Computed values

RuWN in R3m / DFT-r2SCAN / E_form: 0.05 eV per atom
SnPbSe2 in R-3m / DFT-PBEsol / E_form: -0.49 eV per atom
NaKTe in P4/nmm / DFT (LDA) (remark: doubtful: it includes the strain energy of another functional's geometry) / E_form: -1.01 eV per atom
BaSi in Cmcm / RPBE / E_form: -0.52 eV per atom [observed: formation enthalpy = -100.2 kJ/mol, or -0.5193 eV/atom (powder, Knudsen effusion vapour pressures)]
AlCu2Ni in F-43m / DFT-PBE / E_form: -0.28 eV per atom
Pb2ZnSe2Te in I4/mmm / SCAN (remark: doubtful: it includes the strain energy of another functional's geometry) / E_form: -0.41 eV per atom
NbInBa2O6 in Fm-3m / DFT-r2SCAN / E_form: -2.95 eV per atom
AuCs2SbCl6 in Fm-3m / DFT-r2SCAN / E_form: -1.37 eV per atom